{"compound": "Sr2(O2)(OH)2", "space_group": "C2/m", "method": "HSE06", "calculated minimum direct band gap [eV]": 4.98, "calculated band gap in the presence of spin-orbit coupling [eV]": 4.64}
{"compound": "Co2TaAsO6", "space_group": "P-3", "method": "r2SCAN+U+rVV10", "formation energy from the elements [eV per atom]": -1.95}
{"compound": "half-Heusler TiPdGe", "method": "r2SCAN", "crystallographic density Dx [g cm⁻³]": 7.28, "formation energy ΔEcp relative to the most competing phases [meV per atom]": 64, "E_coh per atom [eV per atom]": 4.89}
{"compound": "NaTi2Ta2N5", "space_group": "C2/m", "system": "(101)-oriented surface", "method": "PBEsol", "specific surface energy [J/m^2]": 1.13}
{"compound": "barium nitridoborate", "space_group": "Pm-3m", "method": "r2SCAN", "cell volume per atom [Å³/atom]": 19.4, "measured": "Ba3B2N4 (P212121): volume 19.25 Å³/atom (diffraction)"}
{"compound": "CaSnTe2", "space_group": "P4/mmm", "method": "HSE06+D3", "magnetization M [Bohr magnetons per atom]": 0.00}
{"compound": "WS4", "space_group": "C2/c", "method": "r2SCAN+rVV10", "cell volume per atom [Å³/atom]": 23.5}
{"compound": "GdLuGaAlO6", "space_group": "P-1", "method": "HSE06", "remark": "without LO-TO splitting", "highest optical phonon frequency at Γ [cm-1]": 709}
{"compound": "ordered Sc3In0.5Ga0.5", "space_group": "P-6m2", "method": "r2SCAN", "calculated bandgap [eV]": 0.00}
{"compound": "TiWO2(PO4)2", "space_group": "Pmn2_1", "method": "r2SCAN+U", "calculated minimum direct band gap [eV]": 2.82}
{"compound": "RaAg2SnS4", "space_group": "Ama2", "method": "r2SCAN", "cell volume per atom [Å³/atom]": 26.9}
{"compound": "NaCaC3", "space_group": "I2_13", "method": "r2SCAN", "crystallographic density Dx [g cm⁻³]": 2.11, "E_coh per atom [eV per atom]": 5.17}
{"compound": "Ba2CeYTi2N6", "space_group": "P2_1", "method": "r2SCAN", "formation energy from the elements [eV per atom]": -1.60}
{"compound": "NaTh2P3", "space_group": "Immm", "method": "HSEsol", "calculated minimum direct band gap [eV]": 0.72, "calculated band gap in the presence of spin-orbit coupling [eV]": 0.65, "crystallographic density Dx [g cm⁻³]": 6.34, "formation energy ΔEcp relative to the most competing phases [meV per atom]": 68}
{"compound": "TaV4C5", "space_group": "I4/m", "method": "r2SCAN", "B0 [GPa]": 313}
{"compound": "YScSe2", "space_group": "R3m", "method": "r2SCAN", "crystallographic density Dx [g cm⁻³]": 5.43, "formation energy ΔEcp relative to the most competing phases [meV per atom]": 13, "E_coh per atom [eV per atom]": 5.21, "Fermi-level density of states [per eV per atom]": 0.25}